Calculated properties

Crystal	Symmetry	Case	experiment	Method	Remark	Result
wurtzite zinc oxide	P6_3mc, No. 186	uniaxially strained by -1.5% along [0001]	unstrained ZnO (wurtzite, P63mc): band gap 3.2 eV	LDA	-	calculated minimum direct band gap 1.058 eV
GeSi2	P-3m1, No. 164	-2% biaxial strain parallel to (0001)	-	r2SCAN	-	mean atomic volume 20.4 Å3/atom
ordered W0.5Mo0.5O3	P4cc, No. 103	-2% biaxial strain parallel to (110)	-	revPBE	doubtful	conduction-band effective mass 0.25 mₑ
B3Ni4	C2/c, No. 15	-	-	PBE	-	N(E) within ~0.4 eV of EF 0.412 states/eV per atom
AlB7N8	P-6m2, No. 187	-	-	PBE+D3(BJ)	-	mean atomic volume 9.9 Å3/atom
AlIn2N4Sc	P3m1, No. 156	cell parameters taken from ScIn2GaN4	-	r2SCAN	without LO-TO splitting	maximum zone-center phonon frequency (no LO-TO splitting) 729 cm-1
LiIrGa2	Fm-3m	-	-	PBE	-	heat of formation -0.48 eV per atom
CGaW3	Pm-3m, No. 221	-	-	PBE	-	N(E) within ~0.2 eV of EF 0.543 states/eV per atom
Mn3OPt	P-4m2, No. 115	uniaxially strained by +1.6% along [110], zero transverse strain	-	MACE-MPA-0 (machine-learned potential)	doubtful	E_strained − E_unstrained 1.408 meV atom⁻¹; σ_uniaxial (tensile > 0) 1.772 GPa
B4Fe5Mn2Ni	Pm, No. 6	-	-	LDA	-	mean distance d_avg of the 15 nearest atoms from the Ni site 2.430 Å
Ru4TaTi	F-43m, No. 216	cell parameters taken from TiTaNi4	-	PBE	-	average distance from each atom to its closest neighbor 2.517 Å; mean distance d_avg of the 6 nearest atoms from the Ru site 2.384 Å
AgCo3Ni4	P2/m, No. 10	-	-	revTPSS	-	net spin moment 0.99 μB/atom
ordered Cd0.25Zn0.75Te	Cm, No. 8	-1.5% biaxial strain parallel to (001)	-	RPBE	-	calculated minimum direct band gap 0.877 eV
TaNbCN	Cm	+2.4% uniaxial strain along [100]	-	PET-MAD-S 1.6 (machine-learned potential)	-	mean atomic volume 11.3 Å3/atom
copper indium diselenide	P-4m2, No. 115	-	CuInSe2 (I-42d): highest zone-centre phonon 212 cm⁻¹ (unpolarised far-infrared reflectivity)	SevenNet-l3i5 (machine-learned potential)	without LO-TO splitting	maximum zone-center phonon frequency (no LO-TO splitting) 196 cm-1
Al2AsO8P	I-4, No. 82	+1.2% biaxial strain parallel to (001)	-	PET-MAD-S 1.6 (machine-learned potential)	-	E_strained − E_unstrained 0.452 meV atom⁻¹; average of the two in-plane principal stresses (tension taken as positive) 0.427 GPa
Mo2SSe2Te	P3m1, No. 156	ordering with P3m1 symmetry, 23% of pairs unlike	-	PBE	-	calculated band gap 0.50 eV
HfSe8Sn3	P-3m1, No. 164	-2.4% biaxial strain parallel to (0001)	-	PBE+D3(BJ)	-	calculated band gap 0.16 eV
Sn2S3Se	P3m1	-	-	PBE+D3(BJ)	-	mean atomic volume 23.2 Å3/atom
lithium metagermanate	Cmc2_1, No. 36	-2.4% biaxial strain parallel to (001)	Li2GeO3 (Cmc21): a = 9.634, b = 5.481, c = 4.843 Å (diffraction, on the paper's own axes); unstrained Li2GeO3 (Cmc21): density 3.5 g/cm³ (single crystal, 293 K, ultrasonic velocity)	PBEsol	-	unit cell dimension a 9.381 Å; b lattice parameter 5.333 Å; cell length c 4.936 Å; density ρ 3.618 g cm⁻³; average distance from each atom to its closest neighbor 1.795 Å; smallest first-neighbour distance of lithium 1.893 Å
C4Co11Ho3	P6/mmm, No. 191	-	-	PBE	-	heat of formation -0.16 eV per atom
Sr2TiSnO6	P4/mmm	at 7.5 GPa	-	PBEsol	doubtful: the k-points may have missed a band edge, or a crossing of bands	calculated band gap 3.04 eV
MnBi2Te4	R-3m	-	-	LDA (VWN)+U	-	net spin moment 0.71 μB/atom
C2CrMo	R-3m, No. 166	-2% biaxial strain parallel to (0001)	-	rSCAN	-	net spin moment 0.49 μB/atom
AgFeHf2F11	C2/m	-	-	PBE+U	-	max. atomic spin moment ms 3.800 Bohr magnetons
N4SbSc2Ta	P-6m2, No. 187	-	-	PET-MAD-S 1.6 (machine-learned potential)	-	heat of formation -1.20 eV per atom
BiSb	F-43m	-	-	LDA	-	N(E) within ~0.2 eV of EF 0.510 states/eV per atom; average vF 6.067 10⁵ m/s; structural energy difference relative to the P21/m form 330.3 meV atom⁻¹
Ge2Pd2Sr	I4/mmm, No. 139	at 8 gigapascals	-	LDA	-	mean atomic volume 17.6 Å3/atom
O6PbSc2Sn	R-3, No. 148	-	-	rSCAN	-	directionally averaged hole effective mass (harmonic mean) 6.438 mₑ
ordered Ge0.5Sn0.5O2	Cmmm, No. 65	-	-	PBE	-	directionally averaged hole effective mass (harmonic mean) 1.422 mₑ
aluminum niobate	P2_1/c, No. 14	at 3 gigapascals	-	r2SCAN	-	directionally averaged hole effective mass (harmonic mean) 1.583 mₑ
BiO3Ti	Pm-3m, No. 221	-	-	PET-OMat-S (machine-learned potential)	-	mean atomic volume 12.5 Å3/atom